K2NiFe(CN)6 (Fm-3m): theory against experiment

Volume: calculated: DFT-r2SCAN 16.38 Å³/atom | measured: 15.44 Å³/atom (diffraction)